DFT results

Within DFT (r2SCAN), Ti3CS (space group P63mc) is found to have a ρ of 4.55 g cm⁻³, a formation energy ΔEcp relative to the most competing phases of 97 meV/atom, an energy of cohesion of 6.00 eV per atom and a density of states at the Fermi level of 0.57 per eV per atom.
Within hybrid DFT (HSE06), Mn2V3O8 (space group C2/m) is found to have a calculated E_gap of 1.97 eV.
RbNaPbO3 (space group Cmcm) was studied in DFT (r2SCAN), where its electronic contribution to the dielectric constant from r2SCAN equals 3.50.
Ti2TaSn (space group Fm-3m) (double counting: fixed, bands: r2scan, kelvin: 600) was studied in r2SCAN+DMFT at 600 K with a fixed double counting, where its magnetic-ion PDOS normalized to the total DOS at the poorer DMFT gap edge (0 when the gap is absent or determined by a wide band) equals 0.00 %.
FeIr4 (space group I4/m) was studied in r2SCAN with spin-orbit coupling in second variation, where its orbital moment mL of the most magnetic atom calculated with r²SCAN equals 0.089 Bohr magnetons.
Within diffusion Monte Carlo on cohesion (with LDA's fixed nodes), Mg3Al2Se6 (space group R-3m) is found to have an atomisation energy per atom calculated with diffusion QMC of 3.77 eV per atom.
Within hybrid DFT (HSE06), CaSc2F8 (space group I-42m) is found to have a calculated E_gap of 9.03 eV.
BaAg2O2(11-22) surface (space group P-3m1) was studied in DFT (r2SCAN), where its ionisation energy equals 4.68 eV.
Within DFT (r2SCAN), SrBi2O6 (space group P-31m) is found to have a volume of 16.0 Å³/atom. In experiments on it, the volume is 15.77 Å³/atom (diffraction).
Cr3Ir7 (space group C2/m) was studied in DFT (r2SCAN), where its ρ equals 18.07 g cm⁻³, its formation energy ΔEcp relative to the most competing phases equals 9 meV/atom, its energy of cohesion equals 6.27 eV per atom and its density of states at the Fermi level equals 0.64 per eV per atom.
Within DFT (r2SCAN), Zr3CuO (space group Cmcm) is found to have a K0 of 150 GPa.
spinel manganese ferrite(110) surface was studied in r2SCAN+U, where its γ_surf equals 1.57 J/m².